Simulation summary

- AuCr3O8 in C2/m: r2SCAN+U Curie–Weiss temperature -16 K
- TaRh9Sn2 in P4/mmm: r2SCAN DOS at EF 0.66 per eV per atom
- AuGeAs in C2: r2SCAN elastic stiffness constant C11 79.7 GPa, elastic stiffness constant C12 52.4 GPa, elastic stiffness constant C13 67.8 GPa, elastic stiffness constant C22 208 GPa, elastic stiffness constant C23 64.7 GPa, elastic stiffness constant C33 152 GPa
- FeSn3 in Cmce: r2SCAN main component Vzz of the EFG tensor at Fe -2.75 ×10²¹ V/m², EFG asymmetry (Fe) 0.03
- Zr2Ni2Pd in P4/mbm: r2SCAN PDOS(EF) of zirconium 4d orbitals per eV per atom of Zr 0.86, PDOS(EF) of nickel 3d orbitals per eV per atom of Ni 0.33, PDOS(EF) of palladium 4d orbitals per eV per atom of Pd 0.13
- ScZr2In in P4/mmm: r2SCAN In 5p PDOS per atom integrated over occupied states 2.6, EF-referenced center of mass of the occupied In 5p partial DOS -2.19 eV
- YMgTl in P-62m: r2SCAN cell volume per atom 25.3 Å³/atom; vs measured: volume = 24.92 Å³/atom (diffraction)
- Y4PtAg3 in P4/mmm: r2SCAN DOS at EF 0.62 per eV per atom
- RbTl2SbO4 in Cm: r2SCAN Bader partial charge averaged over Rb sites 0.86 e, Bader partial charge averaged over Tl sites 0.71 e, Bader partial charge averaged over Sb sites 2.76 e, Bader partial charge averaged over O sites -1.26 e
- NiPt5 in P4/mmm: r2SCAN calculated Eg^SOC 0.00 eV
- two-layer pseudowollastonite (monocalcium silicate): r2SCAN elastic stiffness constant C46 -0.9 GPa
- FeSnF6·6H2O in R-3: r2SCAN+U+rVV10 electron effective mass 0.74 mₑ